DFT results

Crystal, Symmetry, System, Method, Remark, Result, observed
rhombohedral CaGaBr3, No. 167, -, HSE06 hybrid DFT, -, computed VBM–CBM gap 4.21 eV, -
Cu3BeTe4, I-42m, (211) surface, r2SCAN+rVV10, -, surface formation energy 0.56 J m-2, -
orthorhombic Li3Mn4CuP4, No. 49, -, r2SCAN meta-GGA, -, bulk modulus B0 63 GPa, -
trigonal Fe2TeI3, No. 156, -, HSE06 hybrid DFT, -, largest atom-resolved magnetic moment 3.72 μB; saturation magnetization 0.00 T, -
rhombohedral MgNiFeRuO6, No. 146, -, HSE06 hybrid DFT, -, computed VBM–CBM gap 2.28 eV, -
monoclinic Y2Re3Mn3Al2B2, No. 8, -, r2SCAN meta-GGA, -, modulus of rigidity 63 GPa; elastic modulus 164 GPa, -
monoclinic BaCu2S2, No. 14, -, r2SCAN meta-GGA, -, total magnetic moment per atom 0.00 Bohr magnetons per atom, -
orthorhombic MgAlGeN3, No. 33, -, r2SCAN meta-GGA, -, formation energy per atom -1.02 eV atom⁻¹, -
orthorhombic VCr3Ru4Pt3Be3, No. 25, -, r2SCAN meta-GGA, the magnetic order is undecided, largest atom-resolved magnetic moment 1.87 μB; saturation magnetization 0.15 T; abs((N_↑ − N_↓)/(N_↑ + N_↓)) at EF 23 %; ferromagnetic stabilization energy relative to the lowest competing magnetic order -36 meV per magnetic atom, -
SnPO3Cl3, P-1, -, HSE06 hybrid DFT, -, computed VBM–CBM gap 4.74 eV, -
trigonal Sn3SbAs, No. 156, -, r2SCAN+rVV10, -, formation energy per atom 0.03 eV atom⁻¹, -
hexagonal Ni2Mo3O8, No. 186, -, r2SCAN meta-GGA, -, bulk modulus B0 194 GPa, -
monoclinic Ga2Sn2O3, No. 11, -, r2SCAN+rVV10, -, formation energy per atom -1.33 eV atom⁻¹, -
rhombohedral In2HfGeTe6, No. 146, -, r2SCAN+rVV10, -, total magnetic moment per atom 0.00 Bohr magnetons per atom, -
Fe4CoSiB2, I4/mcm, -, r2SCAN meta-GGA, -, total magnetic moment per atom 1.26 Bohr magnetons per atom, "Fe4CoSiB2 (alloy, tetragonal Cr5B3 type, I4/mcm): saturation moment per atom = 0.905 μB (5 K, SQUID magnetometry)"
rhombohedral CoNi4, No. 166, -, r2SCAN meta-GGA, -, total magnetic moment per atom 0.96 Bohr magnetons per atom, -